Computed values

CrGe (P213), +1% biaxial strain in the (001) plane by GGA-PBEsol (remark: without LO-TO splitting) => maximum zone-center phonon frequency (no LO-TO splitting) 330 cm⁻¹
NiCuGa (Amm2) by PET-OMat-S (machine-learned potential) (remark: without LO-TO splitting) => maximum zone-center phonon frequency (no LO-TO splitting) 304 cm⁻¹
K2NaLuF6 (I4/m) by SevenNet-l3i5 (machine-learned potential) (remark: without LO-TO splitting) => maximum zone-center phonon frequency (no LO-TO splitting) 483 cm⁻¹
CaCdAsCl (R3̄m) by rVV10 (remark: without LO-TO splitting) => maximum zone-center phonon frequency (no LO-TO splitting) 229 cm⁻¹
SrPbP (P4/nmm) by HSE (remark: without LO-TO splitting) => maximum zone-center phonon frequency (no LO-TO splitting) 330 cm⁻¹
NiAuIn (Imma), +3% [010] uniaxial strain by GGA-PBEsol (remark: without LO-TO splitting) => maximum zone-center phonon frequency (no LO-TO splitting) 249 cm⁻¹
chalcopyrite ZnSiP2 (I-42d), -0.8% uniaxial strain along [100] by GGA-PBEsol (remark: without LO-TO splitting) => maximum zone-center phonon frequency (no LO-TO splitting) 485 cm⁻¹; vs expt.: unstrained ZnSiP2 (I-42d): highest zone-centre phonon = 494 cm⁻¹ (optical phonon spectroscopy)
Sc₄AgAl₃ (I4/mmm) by GGA-PBEsol (remark: without LO-TO splitting) => maximum zone-center phonon frequency (no LO-TO splitting) 315 cm⁻¹
Al₅PAsSb₃ (R3m) by GGA-PBEsol (remark: without LO-TO splitting) => maximum zone-center phonon frequency (no LO-TO splitting) 420 cm⁻¹
Ba2Ca2IBr7 (Cm), on the lattice of Sr2Ca2IBr7 by PET-OMat-S+D3(BJ) (machine-learned potential) (remark: without LO-TO splitting) => maximum zone-center phonon frequency (no LO-TO splitting) 215 cm⁻¹
CoAl₇ (Fm3̄m) by GGA-PBEsol (remark: without LO-TO splitting) => maximum zone-center phonon frequency (no LO-TO splitting) 398 cm⁻¹
NbNi₄ (I4/m) by r²SCAN (remark: without LO-TO splitting) => maximum zone-center phonon frequency (no LO-TO splitting) 244 cm⁻¹